Simulation summary

Calculations on InAsSnS (R3m, rhombohedral) with PET-OMat-S (machine-learned potential) yield a ΔE$_{f}$ of -0.21 eV per atom.

With HSE06, we obtain for Ca$_{2}$MgTeO$_{6}$ (C2/m, monoclinic) a calculated band gap E$_{g}$ of 5.09 eV.

With r2SCAN, we obtain for Ba$_{2}$SrAu$_{3}$O$_{6}$ (C2/m, monoclinic) a crystal density of 6.583 g cm⁻³, an average nearest-neighbor distance ⟨d$_{NN}$⟩ of 2.088 Å, a unit cell dimension a of 7.128 Å, a unit-cell parameter b of 12.34 Å, a lattice constant c of 6.471 Å and a β (conventional cell) of 111.6 deg.

Calculations on SbS2 (P21) with DD-RSH-CAM+SOC yield a calculated band gap E$_{g}$ of 1.63 eV.

Calculations on Ag$_{3}$SO$_{4}$F (P-43m, cubic) with PBEsol yield a bulk elastic modulus of 75 GPa.

In experiments on unstrained AgTlSe2 (P-31m), the volume is 28.01 Å³/atom (diffraction). Calculations on chalcopyrite AgTlSe$_{2}$ (-2.25% biaxial strain parallel to (100)) with AM05 yield a volume of 29.3 Å3/atom.

With PBEsol, we obtain for KNa$_{2}$SbSe$_{3}$S (Cm, monoclinic) an electron effective mass m* of 0.66 m_e.

Calculations on ordered MgAs$_{0.5}$P$_{3.5}$ (P1, triclinic) (+1% biaxial strain parallel to (001)) with HSE06 yield a unit cell dimension a of 5.187 Å, a unit-cell parameter b of 5.253 Å, a lattice constant c of 7.565 Å, a crystal density of 2.774 g cm⁻³, an average nearest-neighbor distance ⟨d$_{NN}$⟩ of 2.284 Å and a minimum distance from As to its nearest neighbors of 2.296 Å.

Calculations on Cu$_{3}$Al$_{5}$ (Pmm2, orthorhombic) with r2SCAN yield a volume of 14.0 Å3/atom.

With LDA, we obtain for ScSnSbTe$_{4}$ (R3m, rhombohedral) (+2% uniaxial strain parallel to [0001]) a calculated band gap E$_{g}$ of 0.53 eV.

Calculations on HfIrGe (P-6m2, hexagonal) with HSE06 yield a mean density of states in a window of roughly ±0.2 eV centred on E$_{F}$ of 0.523 states/eV per atom, an average Fermi velocity of 4.997 10⁵ m/s, a Hill-averaged shear modulus G$_{H}$ of 96.28 GPa, a Young's modulus (Voigt–Reuss–Hill average) of 249.8 GPa, an elastic tensor component C$_{11}$ of 390.4 GPa and an elastic tensor component C$_{12}$ of 202.2 GPa.

With PET-OMAD-S+D3(BJ) (machine-learned potential), we obtain for ordered GaTe$_{0.5}$Se$_{0.5}$ (P-6m2, hexagonal) (+1.2% uniaxial strain parallel to [11-20]) an energy difference ΔE with respect to the unstrained lattice of 0.817 meV atom⁻¹ and a stress along the uniaxial loading direction (positive for tension) of 0.854 GPa.

Calculations on Zn$_{6}$S$_{5}$Te (Cm, monoclinic) (+1% uniaxial strain parallel to [010]) with PET-OMat-S (machine-learned potential) (remark: without LO-TO splitting) yield a highest phonon wavenumber at q = 0 (without LO–TO splitting) of 318 cm⁻¹.

Calculations on CaMgSe$_{2}$ (P-4m2, tetragonal) with PBEsol yield an average lattice thermal conductivity at 300 K of 4.539 W m-1 K-1, a κ$_{L}$ perpendicular to c at 300 K of 5.414 W m-1 K-1, a lattice thermal conductivity parallel to c (300 K) of 2.789 W m-1 K-1 and a mean phonon thermal conductivity κ$_{ph}$ at 300 K, excluding phonon-isotope scattering of 4.635 W m-1 K-1.

With vdW-DF-C09, we obtain for Ni$_{6}$SiSb (P4/mmm, tetragonal) a mean density of states in a window of roughly ±0.2 eV centred on E$_{F}$ of 0.547 states/eV per atom.

With rVV10, we obtain for ScSeF (C2/m) (+2.25% biaxial strain in the (001) plane, other dimensions held) a lowest zone-center optical phonon frequency (negative if imaginary) of 81.85 cm⁻¹.

With PBEsol, we obtain for Ga$_{2}$Al$_{2}$As$_{3}$Bi (Fmm2, orthorhombic) (remark: doubtful: the gap is so narrow that the bands may be inverted) a direction-averaged hole mass m$_{h}$ (harmonic mean) of 0.074 m_e.

With r2SCAN, we obtain for Li4SrP2 (R-3m) a volume of 17.7 Å3/atom.

Calculations on Ca$_{2}$TaNbO$_{7}$ (Cm, monoclinic) with r2SCAN yield a calculated band gap E$_{g}$ of 4.77 eV.

Calculations on CsRb3Br3I (Amm2) with r2SCAN (remark: doubtful) yield a direction-averaged hole mass m$_{h}$ (harmonic mean) of 1.946 m_e.

With HSE06, we obtain for Co4NiPtGa6 (I4/mmm) (at 10 GPa) a volume of 11.6 Å3/atom.

With PBEsol, we obtain for AgZn$_{2}$GaSe$_{4}$ (I-42m, tetragonal) a lowest zone-center optical phonon frequency (negative if imaginary) of 44.71 cm⁻¹.

As measured, unstrained Sn (I41/amd) has a band gap of 0 eV (a metal, no gap). With HSE12s, we obtain for white tin (elemental tin) (-2.4% uniaxial strain parallel to [100]) a calculated band gap E$_{g}$ of 0.00 eV.

With r2SCAN, we obtain for ScAgSeTe (R-3m, rhombohedral) (under an applied pressure of 1 GPa) a volume of 24.5 Å3/atom.

With LDA, we obtain for Cd$_{2}$Mg$_{3}$S$_{3}$Se$_{2}$ (R3m, rhombohedral) a lowest zone-center optical phonon frequency (negative if imaginary) of 23.86 cm⁻¹.

Calculations on HfZr$_{2}$C$_{2}$ (C2/m, monoclinic) with HSE06 yield a volume of 15.3 Å3/atom.

Calculations on Pt2ZnB (Imma) with PET-MAD-S 1.6 (machine-learned potential) yield a ΔE$_{f}$ of -0.18 eV per atom.

Calculations on YScNi$_{4}$Ga$_{2}$ (P-6m2, hexagonal) with r2SCAN yield a unit cell dimension a of 4.081 Å, a lattice constant c of 8.461 Å, a crystal density of 6.913 g cm⁻³ and an average nearest-neighbor distance ⟨d$_{NN}$⟩ of 2.494 Å.

Calculations on Zr$_{4}$RhGe (I422, tetragonal) with r2SCAN yield a mean density of states in a window of roughly ±0.2 eV centred on E$_{F}$ of 0.927 states/eV per atom, a ħω_p (directional average) of 2.745 eV, a bare c-axis plasma frequency ω$_{p}$,c of 4.053 eV, an orientationally averaged ρλ figure of merit of 20.27 10⁻¹⁶ Ω m², a bulk resistivity × MFP, basal plane of 37.56 10⁻¹⁶ Ω m² and a (ρλ)_c of 10.55 10⁻¹⁶ Ω m².

With r2SCAN, we obtain for Zr$_{3}$MoAu$_{2}$ (P4/mmm, tetragonal) a ρ(300 K) of 57.9 micro-ohm cm.

In the lab, CsInTe2 (C2/c) shows a volume of 42.56 Å³/atom (293 K, diffraction). Calculations on CsInTe$_{2}$ (I-4m2, tetragonal) with PBEsol yield a volume of 38.8 Å3/atom.

With LDA, we obtain for Li$_{2}$CaMgCl$_{6}$ (R3, rhombohedral) a volume of 20.0 Å3/atom.